First-principles data

compound  space group  system  functional  remark  result  lab value
FeKSe2  C2/c  (001) biaxial strain, ε = +1.5%  DFT (r2SCAN)  -  theoretical band gap 0.98 eV  -
gallium arsenide  R-3m  -  PBE+D3(BJ)  -  theoretical smallest direct gap 0.364 eV  GaAs (F-43m): band gap 1.43 eV (bulk)
AgCLiO3  P21/c  P21 ordered phase, 83% dissimilar pairs  DFT (PBEsol)  doubtful  hole mass (harmonic mean over directions) 2.034 m_e  -
Sn5Ge3Pb2  Cm  -  DFT (PBE)  -  density 6.038 g/cm³; mean distance to the nearest neighbour 2.696 Å; lattice constant a 15.11 Å; lattice constant b 4.560 Å; lattice constant c 11.21 Å; β of the conventional cell 119.2 °  -
Ti3Zn  Pm-3m  on the lattice of Ti3Au  MACE-MPA-0 (machine-learned potential)  -  longitudinal speed of sound in a polycrystal 5.184 km/s; transverse speed of sound in a polycrystal 2.676 km/s; elastic Debye temperature 348.1 K  -
PtSi2Ta  P4/mmm  -  AM05  -  formation energy -0.51 eV per atom  -
1T-NbSe2  P-3m1  -  rev-vdW-DF2  -  density of states within about 0.2 eV of the Fermi level 0.595 states/eV per atom; mean Fermi velocity 4.698 10⁵ m/s  -
Al3N8Sc5  P3m1  -  DFT (PBE)  -  hole mass (harmonic mean over directions) 6.748 m_e  -
AlCaLaO4  I4mm  -  DFT (PBE)  -  volume 12.3 Å³ per atom  -
Li2NbO6Ta  R-3  8 GPa  HSE06@PBE  -  theoretical smallest direct gap 5.051 eV  -
L21 Co2FeSi  -  -  DFT (r2SCAN)  -  mean Fermi velocity 8.149 10⁵ m/s; largest spin moment on one atom 3.058 μB  ordered moment 2.6 μB (L2_1 full Heusler, for Fe, 300 K, XMCD at L2)
Al3Sn  P63/mmc  -  PET-OMAD-S (machine-learned potential)  -  shear modulus (Hill average) 7.91 GPa; Young's modulus (Hill average) 22.77 GPa; elastic constant C11 75.75 GPa; elastic constant C12 59.17 GPa; elastic constant C13 52.90 GPa; elastic constant C33 90.70 GPa  -
antiperovskite CLa3Pb  -  -  DFT-LDA  -  Poisson's ratio (Hill average) 0.242; longitudinal speed of sound in a polycrystal 3.999 km/s; transverse speed of sound in a polycrystal 2.332 km/s; elastic Debye temperature 256.9 K  -
neodymium oxychloride  Cmme  -  PBEsol0  -  theoretical band gap 5.29 eV  NdOCl (P4/nmm): band gap 4.57 eV (nanostructure)
O6Pb2SnTi  P4mm  -  DFT (PBE)  -  hole mass (harmonic mean over directions) 0.639 m_e  -
LaMn2Ge2  I4/mmm  +2.25% shear strain between [001] and [100]  DFT (PBE)  -  net magnetic moment 0.81 μB per atom  unstrained LaMn2Ge2 (ThCr2Si2 type, I4/mmm): saturation moment per atom 0.6 μB (powder, 4.2 K, at 20 kOe, Faraday method)
BrI2Rb3  P-3m1  at the lattice parameters of K3BrI2  DFT (PBE)  -  mean electron effective mass 0.34 electron masses  -
AlGa5N5Sb  P3m1  -  DFT (PBE)  doubtful: it includes the strain energy of another functional's geometry  formation energy -0.45 eV per atom  -
HfTaSe4  -  sheet, -2% uniaxial strain in its plane, at right angles to a shortest lattice vector  DFT (PBEsol)  -  work function 4.91 eV  -
Co3Ni  P2/m  -  EAM (force field)  -  shear modulus (Hill average) 90.79 GPa; Young's modulus (Hill average) 238.8 GPa; Poisson's ratio (Hill average) 0.315; longitudinal speed of sound in a polycrystal 6.204 km/s; transverse speed of sound in a polycrystal 3.224 km/s; elastic Debye temperature 480.2 K  -
vanadium aluminum carbide MAX phase  -  under uniaxial strain of +3% in the [0001] direction  DFT (PBE)  -  theoretical band gap 0.00 eV  unstrained V2AlC (MAX phase, P63/mmc): band gap 0 eV (a metal, no gap)
SnSiO3  P2/c  -  DFT (PBE)  -  mean electron effective mass 0.36 electron masses  -
GeSi3O8  Immm  -1.5% biaxial strain in the (010) plane  DFT (PBEsol)  -  lattice constant a 5.381 Å; lattice constant b 6.023 Å; lattice constant c 5.949 Å; density 4.907 g/cm³; mean distance to the nearest neighbour 1.763 Å; shortest distance from Si to its first shell of neighbours 1.749 Å  -
AlB3N4  Imm2  1.5 GPa  r2SCAN+D3(BJ)  -  theoretical band gap 3.55 eV  -
InMnO3  P63/mmc  at the lattice parameters of InCoO3  PW91  -  net magnetic moment 0.77 μB per atom  -
bismuth selenoiodide  Pnma  -  r2SCAN+D3(BJ)  -  density 6.920 g/cm³; mean distance to the nearest neighbour 2.891 Å; lattice constant a 8.805 Å; lattice constant b 4.230 Å; lattice constant c 10.69 Å; mean distance from the Se site to its 3 nearest neighbours 2.816 Å  density 7.16 g/cm³ (298 K, X-ray), a = 8.707, b = 4.22, c = 10.584 Å (on the paper's own axes)
Mo2W  Fmmm  -  SevenNet-l3i5 (machine-learned potential)  -  volume 16.0 Å³ per atom  -
NbSeTe  P-6m2  -  rev-vdW-DF2  -  density 6.842 g/cm³; mean distance to the nearest neighbour 2.710 Å; lattice constant a 3.537 Å; lattice constant c 13.42 Å; mean distance from the Nb site to its 6 nearest neighbours 2.710 Å  -
AlMg  P-6m2  -  DFT (PBE)  -  density 2.193 g/cm³; mean distance to the nearest neighbour 3.010 Å; lattice constant a 3.023 Å; lattice constant c 4.905 Å; shortest distance from Al to another atom 3.010 Å  -
Mg2CdZnSe4  Pm  -  revPBE  -  hole mass (harmonic mean over directions) 0.422 m_e  -
C4Sn  R3m  -  PET-OMat-S (machine-learned potential)  -  volume 9.5 Å³ per atom  -
B4NP3  R3m  -  HSE03  -  theoretical smallest direct gap 1.621 eV  -